DFT results

compound, space group, observed, functional, result
Bi2FeGd6, P-62m, -, r²SCAN+rVV10, calculated band gap 0.00 eV
NbBr3F2, I-4, -, r²SCAN+rVV10, formation energy -1.92 eV per atom
PtRhUSi2, P4/nmm, -, r²SCAN, net magnetic moment 0.00 μB per atom
MoLaO3, R-3c, -, r²SCAN, net magnetic moment 0.00 μB per atom
Sn3Au2Mg, Pn-3m, -, r²SCAN, volume 23.7 Å³ per atom
TlAuBa2, Cmcm, -, r²SCAN, volume 34.3 Å³ per atom
Cu4TlS3, P4/mmm, -, r²SCAN, density 6.58 g/cm³; energy above competing phases 2 meV/atom; cohesive energy 3.62 eV/atom; states at Fermi level 0.45 per eV per atom
CrNi4Cl10, C2/m, -, r²SCAN+U+rVV10, density 3.53 g/cm³; energy above competing phases 26 meV/atom
GaTlCs2F6, Fm-3m, -, "PBEsol, at 300 K with vibrations", volume at 300 K with vibrations by PBEsol 19.53 Å³ per atom
rock-salt NbC, Fm-3m, volume = 11.16 Å³/atom (diffraction), PBE, volume 11.3 Å³ per atom
Hf2BiKO6, R3, -, HSE06, calculated least direct gap 4.79 eV
BaCa2Br6, P-31m, -, PBE, net magnetic moment 0.00 μB per atom
hexagonal Cs2NaFeF6, R-3m, -, r²SCAN+U, calculated least direct gap 3.86 eV
YbCsCl3, Pm-3m, -, PBE, net magnetic moment 0.00 μB per atom
AlOs3Lu2, P6_3/mmc, -, r²SCAN, ratio of the density of states at the Fermi level to its mean on the fuller side 1.30; mean density of states on the fuller side 0.71 per eV per atom
LiFeCr2O8, P-4, -, PBE0, largest atomic moment 3.80 μB; magnetisation 0.00 T; lead of parallel spins over the best other order -10 meV per magnetic atom